{"compound": "orthorhombic BST50", "space_group": "Pmm2, no. 25", "method": "MACE-MPA-0 (machine-learned potential)", "V/N [Å³ per atom]": 13}
{"compound": "orthorhombic CoMnB2", "space_group": "Pmn21, no. 31", "method": "DFT-LDA", "net magnetization [μB per atom]": 0.4, "experimental value": "Co0.5Mn0.5B (alloy, Pnma): saturation moment per atom 0.4245 μB (VSM)"}